Simulation summary

| compound | symmetry | system | functional | remark | result | lab value |
|---|---|---|---|---|---|---|
| ScNbMnFe | F-43m | - | PET-OMat-S (machine-learned potential) | - | lowest q = 0 optical phonon frequency ν_opt (minus sign if imaginary) 199.6 cm^-1 | - |
| Ni-Ag compound Ni2Ag3 | #139 | - | DFT-LDA | - | D(E) averaged from about 0.2 eV below to about 0.2 eV above EF 0.902 states/eV per atom; spin polarization near EF -57.59 %; largest on-site spin moment 0.482 μ_B | - |
| Cs2La2TeSe3 | #156 | - | HSE | - | unit cell dimension a 4.536 angstrom; unit-cell edge length c 17.01 angstrom; calculated density 4.977 g/cm^3; average nearest-neighbour interatomic distance 3.224 angstrom; minimum distance from Te to its nearest neighbors 3.219 angstrom; d_max from Te to its first coordination shell 3.219 angstrom | - |
| brookite TiO2 | Pbca | - | B3PW91 | - | calculated Eg^dir 4.057 eV | band gap 3.2 eV (brookite, approximate) |
| Ga5P4As | #166 | - | r²SCAN | - | calculated VBM–CBM gap 0.00 eV | GaP0.8As0.2 (alloy, F-43m): band gap 2.06 eV (polycrystal, indirect, photovoltaic and luminescence) |
| Al4CO4 | Cmc21 | +0.5% uniaxial strain along [100] | r²SCAN | - | average volume per atom 12.4 A^3/atom | unstrained Al4CO4 (Cmc21): volume 12.46 Å³/atom (diffraction) |
| CsHI2 | #140 | - | WC | - | calculated VBM–CBM gap 3.90 eV | - |
| Mn-Pt-Pd compound Mn3Pt2Pd5 | #123 | - | PET-OMat-S (machine-learned potential) | - | Hill shear modulus 57.52 GPa; isotropic Young's modulus in the Voigt–Reuss–Hill (VRH) scheme 142.6 GPa; stiffness matrix element C11 171.6 GPa; stiffness matrix element C12 26.78 GPa; stiffness matrix element C13 71.58 GPa; stiffness matrix element C33 137.9 GPa | - |
| TaMo3S7Se | P3m1 | - | HSE06+D3(BJ) | - | D(E) averaged from about 0.4 eV below to about 0.4 eV above EF 0.151 states/eV per atom | - |
| L21 Co2FeIn | - | - | DFT-LDA | - | Debye temperature (elastic) 384.4 K | - |
| InBPSb | #156 | [1-100] axis strained uniaxially by -2.4% | GGA-PBEsol | - | strain energy Es 5.079 meV per atom; axial stress under uniaxial loading (tensile positive) -3.059 GPa | - |
| CaTlInPbCl6 | #146 | - | GGA-PBEsol | - | electron band mass 1.45 mₑ | - |
| gamma-Si3N4 | #227 | [110] axis strained uniaxially by -0.8% | GFN1-xTB (tight binding) | - | calculated Eg^dir 4.443 eV | unstrained Si3N4 (Fd-3m): band gap 4.85 eV (powder, soft X-ray emission and absorption) |
| barium cadmium arsenide Ba2CdAs2 | #72 | - | HSE | - | calculated VBM–CBM gap 1.32 eV | - |
| Ag2HfCl6 | R-3 | - | DFT-LDA | - | average volume per atom 21.9 A^3/atom | - |
| FeCoPtNi | Pmmm | +0.5% biaxial strain in the (001) plane | GGA-PBEsol | - | unit cell dimension a 3.601 angstrom; lattice parameter b 3.626 angstrom; unit-cell edge length c 3.666 angstrom; calculated density 12.79 g/cm^3; average nearest-neighbour interatomic distance 2.555 angstrom; minimum distance from Fe to its nearest neighbors 2.555 angstrom | - |
| Hf3Zr3GeSi2 | P-62m | on the lattice of Hf3Ti3GeSi2 | r²SCAN | - | average nearest-neighbour interatomic distance 2.669 angstrom; Zr-site bond length averaged over the 12 nearest neighbours 2.926 angstrom | - |
| Sc2InB2N5 | R3m | at 1.5 GPa | MACE-MPA-0 (machine-learned potential) | - | average volume per atom 12.4 A^3/atom | - |
| strontium iridium oxide Sr6IrO | #162 | [0001] axis strained uniaxially by +0.8% | r²SCAN | - | D(E) averaged from about 0.2 eV below to about 0.2 eV above EF 0.629 states/eV per atom; strain energy Es 0.509 meV per atom; axial stress under uniaxial loading (tensile positive) 0.476 GPa | - |
| Zr-Cr-Ir compound ZrCrIr6 | #123 | - | DFT-LDA | - | stiffness matrix element C13 250.2 GPa; stiffness matrix element C33 537.8 GPa; stiffness matrix element C44 260.5 GPa; largest on-site spin moment 0.522 μ_B; MAE (positive for easy axis) -0.057 meV per atom; magnetocrystalline anisotropy energy per unit volume (positive values favor an easy axis) -0.646 MJ/m³ | - |
| cadmium zinc oxide CdZn5O6 | #156 | - | HSE | - | calculated Eg^dir 1.669 eV | - |
| cubic Ba2BiTaO6 | Fm-3m | - | MACE-MPA-0 (machine-learned potential) | - | average volume per atom 16.5 A^3/atom | - |
| Si9C7 | #160 | at a pressure of 0.5 GPa | r2SCAN+rVV10 | doubtful | D(E) averaged from about 0.4 eV below to about 0.4 eV above EF 0.209 states/eV per atom | - |
| C16H2Br2F10N4 | P-1 | at 2 GPa | vdW-DF2 | doubtful | electron band mass 6.94 mₑ | - |